Simulation summary

* calcium-ferrite-type Cr$_2$CaO$_4$: Meep, on r2SCAN with the gap of HSE06 wire-grid extinction ratio at 248 nm 5.1 dB, wire-grid transmittance at 248 nm 84 %
* AuGeAs [C2]: G₀W₀@r2SCAN (with r2SCAN's spin-orbit coupling added) theoretical least direct gap by G0W0 with spin-orbit coupling 0.77 eV, theoretical excess of the least direct gap over the band gap by G0W0 with spin-orbit coupling 0.28 eV
* γ-CuBr [F$\bar{4}$3m]: r2SCAN bulk modulus 50 GPa [measured: bulk modulus = 36.6 GPa (powder, high-pressure neutron diffraction)]
* 10H-ZnS: r2SCAN lattice thermal conductivity in its best direction at 300 K by the Boltzmann equation in r2SCAN 30.19 W/(m K)
* intermetallic Th$_5$Rh$_2$ [C2/c]: r2SCAN, for the best-conducting or the mean polarisation energy of the lowest plasmon for the best-conducting or the mean polarisation 12.72 eV
* PbAl2Br8 [C2/m]: r2SCAN+rVV10 magnetic moment 0.00 μB/atom
* indium aluminum antimonide (InAl$_7$Sb$_8$) [F$\bar{4}$3m]: r2SCAN+rVV10 formation energy -0.23 eV/atom
* rubidium tin sulfide (Rb$_2$Sn$_2$S$_3$) [I2$_1$3]: perturbation theory (r2SCAN) electronic permittivity, as AMSET was given it 5.1
* zinc-blende CdTe [F$\bar{4}$3m], carriers: holes, per-atom: 0.05: r2SCAN superconducting temperature with 0.05 holes per atom in r2SCAN 0.0 K, superconducting temperature by anisotropic theory with 0.05 holes per atom in r2SCAN 0.0 K, electron-phonon coupling λ with 0.05 holes per atom in r2SCAN 0.159, logarithmic mean energy of the phonons that couple with 0.05 holes per atom in r2SCAN 5.9 meV
* TbAu2TlAs2 [P63/mmc]: r2SCAN volume 24.2 Å³/atom
* intermetallic BaRhCd [Pnma]: r2SCAN density 7.73 g/cm³, energy above competing phases 46 meV/atom, cohesive energy 3.13 eV/atom, states at Fermi level 0.46 per eV per atom
* HgAg$_2$SiSeS$_3$ [Cm], (110)-oriented surface: r2SCAN surface energy 0.30 J/m2
* 211 MAX phase AlHf$_2$C, (10$\bar{1}$1)-oriented surface: r2SCAN surface energy 2.18 J/m2
* α-MnMoO4-type VCrO$_4$: r2SCAN+DMFT at 600 K with no U on the anions, paramagnetic, at long wavelengths long-wave refractive index by DMFT 2.39
* 4H-SnS$_2$: BSE on r2SCAN linear dichroism of the S K edge 0.19 Mb, depth of the S K edge's first peak under the conduction band by the Bethe-Salpeter equation 0.0 eV
* Zn$_5$SeS$_4$ [I$\bar{4}$m2]: HSE06 theoretical band gap 2.96 eV
* Te$_2$BrCl [C2/m]: r2SCAN+rVV10 lattice thermal conductivity in its best direction at 300 K by the Boltzmann equation in r2SCAN 1.83 W/(m K)
* yttrium rhodium arsenide (YRh$_3$As$_2$) [Pmmn]: r2SCAN density 9.09 g/cm³, energy above competing phases 0 meV/atom, cohesive energy 5.30 eV/atom, states at Fermi level 0.68 per eV per atom
* InTe-II: r2SCAN, with independent particles film's extinction coefficient k at 193 nm 1.53, film's refractive index n at 193 nm 1.29
* protactinium cobalt carbide (Pa$_2$Co$_6$C) [Fm$\bar{3}$m]: r2SCAN volume 12.5 Å³/atom
* intermetallic LiY$_4$Ni$_3$ [I4/mmm]: r2SCAN shear modulus 30 GPa, Young's modulus 79 GPa
* Au$_2$BaSiSe$_4$ [C222$_1$]: HSE06 theoretical band gap 1.61 eV
* Gd2Cu2As3O [P4/nmm]: r2SCAN density 7.95 g/cm³, energy above competing phases 2 meV/atom, cohesive energy 4.80 eV/atom, states at Fermi level 0.37 per eV per atom
* scandium titanium oxide (Sc$_2$TiO$_5$) [Cmc2$_1$], temperature: 300, mass of: Ti, mass: 16.0: Boltzmann equation in the hybrid HSE06, with Ti's mass set to 16 mean lattice thermal conductivity at 300 K by the Boltzmann equation in HSE06, with one element's mass changed 9.78 W/(m K), lattice thermal conductivity in its best direction at 300 K by the Boltzmann equation in HSE06, with one element's mass changed 10.58 W/(m K), lattice thermal conductivity in its worst direction at 300 K by the Boltzmann equation in HSE06, with one element's mass changed 8.20 W/(m K), ratio of the best direction's lattice thermal conductivity to the worst's at 300 K by the Boltzmann equation in HSE06, with one element's mass changed 1.29, mean lattice thermal conductivity with one isotope of each element at 300 K by the Boltzmann equation in HSE06, with one element's mass changed 9.78 W/(m K), mean width of the phonons, as a share of their frequency, at 300 K by the Boltzmann equation in HSE06, with one element's mass changed 2.11 %